First-principles data

When a neutral N vacancy in ZrTaCN (R3m, rhombohedral) (28-site supercell, all Δμ = 0 relative to the elemental phases) is calculated with DFT-PBE, the defect formation energy is 2.16 eV. When the (11-20) surface of In2GaP3 (P3m1) (4.1 Å film) is calculated with DFT-PBEsol, the E_vac − E_VBM is 5.49 eV. We ran PET-OMat-S (machine-learned potential) on Ni3FePd5Co3 (P31m, trigonal) and found that its compression modulus is 151 GPa. When fcc Cu(1 1 1) (thickness t = 10.3 Å) is calculated with DFT-PBE, the density of states within about 0.2 eV of the Fermi energy is 0.283 states/eV per atom. We ran HSE06@PBE on a Zr substitutional on Y in LaYO3 (P3m1, trigonal) (substitution level 1/6) and found that its theoretical widest DOS gap near the Fermi level E_F is 4.225 eV, its theoretical E_LUMO − E_HOMO is 0.883 eV, its total spin magnetic moment of the cell is 1 μ_B and its maximum spin magnetic moment on a single atom is 0.152 μ_B. We ran GW (G₀W₀@PBE) on rhombohedral LaAlO3 (R-3c, rhombohedral) and found that its theoretical band-gap energy is 5.83 eV. Experiment gives it a band gap of 5.6 eV (single crystal, optical measurement). We ran PET-MAD-S 1.6+D3(BJ) (machine-learned potential) on ordered InP0.6As0.4 (R3m, rhombohedral) (remark: without LO-TO splitting) and found that its highest-frequency Γ mode without LO–TO splitting is 334 cm^-1. We ran HSE06@PBE on InGa5As6(10-10) (P31m, trigonal) (thickness t = 6.1 Å) and found that its E_vac − E_VBM is 5.73 eV. When cubic BaTiO3 is calculated with HSEsol, the theoretical band-gap energy is 3.20 eV. Experiment gives it a band gap of 3.41 eV (thermal gap from high-temperature equilibrium conductivity (above 600 C), conductivity minimum vs PO2). We ran AM05 on a neutral native As interstitial in ordered AlP0.75As0.25 (Cm, monoclinic) (48-site supercell, all Δμ = 0 relative to the elemental phases) (remark: doubtful: it includes the strain energy of another functional's geometry) and found that its defect formation energy is 3.34 eV. When the (11-20) surface of Al3P2As (P3m1) (3.9 Å film) is calculated with AM05, the theoretical minimum vertical band gap is 2.255 eV. We ran DFT-PBE on an O substitutional on N (site 4 of 5) in ordered Sc0.4In0.4Ga0.2N (Cm, monoclinic) (substitution level 1/15) (remark: doubtful: it includes the strain energy of another functional's geometry) and found that its substitution energy is -1.86 eV.